DFT results

r²SCAN+D3(BJ) gives δ-Sb2Te (+1.5% biaxial strain in the (10-10) plane) a theoretical band gap of 0.0 eV. HISS gives orthorhombic sodium palladium selenide (Na2Pd3Se4) (Fmmm) an electron effective mass of 0.37 electron masses. PBEsol predicts that Mn4GaC (I422) (remark: not the ground state; doubtful) has a formation energy of 0.4 eV per atom. r2SCAN predicts that trigonal scandium iron sulfide (Sc5FeS6) (P-31m) (remark: not the ground state) has a bulk modulus of 100 GPa. rVV10 gives L12 Ni3In a density of states within about 0.2 eV of the Fermi level of 1.024 states/eV per atom, a mean Fermi velocity of 2.287 10⁵ m/s, a spin polarisation near the Fermi level of -51.36 % and a largest spin moment on one atom of 0.256 μB. HSE06 predicts that orthorhombic Ga3NP2 (C222) has a theoretical smallest direct gap of 0.927 eV. When unstrained Cu2CdSnSe4 (I-42m) is measured, the volume is 24.26 Å³/atom (diffraction). BLYP predicts that stannite-type copper cadmium tin selenide (-3.6% biaxial strain in the (100) plane) has a volume of 26 Å³ per atom. SevenNet-l3i5 (machine-learned potential) gives trigonal strontium titanium tin oxide (Sr3Ti2SnO9) (P-3m1) (-2.4% uniaxial strain along [11-20]) an energy relative to the unstrained cell of 5.440 meV/atom and a uniaxial stress, positive in tension of -5.698 GPa. PBEsol predicts that trigonal HgMg3Se3Te (P3m1) (-1.2% biaxial strain in the (11-20) plane) (remark: without LO-TO splitting) has a highest zone-center phonon of 285 cm⁻¹. AM05 gives cubic rubidium tantalum fluoride (RbTaF3) (Pm-3m) (-1.5% biaxial strain in the (001) plane) a density of states within about 0.2 eV of the Fermi level of 1.062 states/eV per atom. vdW-DF2 gives rhombohedral InAl3N3As (R3m) (+0.75% biaxial strain in the (0001) plane) a volume of 16 Å³ per atom. vdW-DF-cx predicts that Sc2Al3N5 (Imm2) (remark: doubtful) has an electron effective mass of 0.82 electron masses. r2SCAN gives ZnO (P3m1) a lowest optical phonon at the zone centre (negative if imaginary) of 56.54 cm⁻¹. PBEsol gives calcite-type gallium borate a shear modulus (Hill average) of 107.3 GPa, a Young's modulus (Hill average) of 273.7 GPa, an elastic constant C11 of 427.8 GPa, an elastic constant C12 of 160.5 GPa, an elastic constant C13 of 108.9 GPa and an elastic constant C33 of 272.7 GPa. HSE06+D3 predicts that BaSeSO6 (R3) (remark: without LO-TO splitting) has a highest zone-center phonon of 1263 cm⁻¹. r2SCAN predicts that orthorhombic hafnium titanium nitride (HfTi2N2) (Immm) (at 7.5 GPa) has a lowest optical phonon at the zone centre (negative if imaginary) of 158.0 cm⁻¹. EAM (force field) gives cubic Co7Ag intermetallic (Fm-3m) a bulk modulus of 159 GPa. PBEsol gives Mo3Al5 (Cmmm) a bulk modulus of 166 GPa. PBEsol gives Ta6RuCo (Pm-3) a volume of 16 Å³ per atom. r2SCAN gives TiNiCoAl (F-43m) (remark: doubtful: a missing or small moment may come from starting with too little spin, or none) a volume of 12 Å³ per atom. r²SCAN+SOC gives tetragonal Hf3Cu2 intermetallic (I4/mmm) (at 4 GPa) a density of states within about 0.2 eV of the Fermi level of 0.666 states/eV per atom. TASK predicts that monoclinic ScBr2I (C2/m) has an electron effective mass of 1.00 electron masses. PBE0-1/3 gives trigonal ordered AlP0.75Sb0.25 (P3m1) a theoretical smallest direct gap of 2.257 eV. r2SCAN gives CsCl-type LiPd (+2% biaxial strain in the (111) plane) a lowest optical phonon at the zone centre (negative if imaginary) of 348.6 cm⁻¹. PBEsol gives trigonal strontium indium hydride (SrIn2H2) (P-3m1) a bulk modulus of 40 GPa. r2SCAN gives AgAuIn2Bi2 (F222) a volume of 25 Å³ per atom. HSEsol predicts that monoclinic lutetium scandium tantalum oxide (LuScTa2O8) (C2) (on the lattice of YLuTa2O8) has a theoretical band gap of 5.4 eV. CHGNet 0.3.0+D3(BJ) (machine-learned potential) predicts that orthorhombic barium tungsten oxide (Ba2WO5) (Pnma) (+2.4% uniaxial strain along [100]) has a volume of 16 Å³ per atom. r2SCAN gives WCuPtNi (I-4m2) a theoretical band gap of 0.0 eV. PBEsol predicts that rhombohedral Ga7P2N2Sb3 (R3m) has a formation energy of 0.0 eV per atom. r2SCAN gives Mg2V2O7 (P-1) (-0.8% uniaxial strain along [100]) (remark: without LO-TO splitting) a highest zone-center phonon of 1042 cm⁻¹. Experiment gives ZnAu (Pm-3m) a volume of 15.48 Å³/atom (diffraction). PET-OMat-S (machine-learned potential) gives rhombohedral ZnAu intermetallic (R-3m) (1 + 1 superlattice) a volume of 17 Å³ per atom.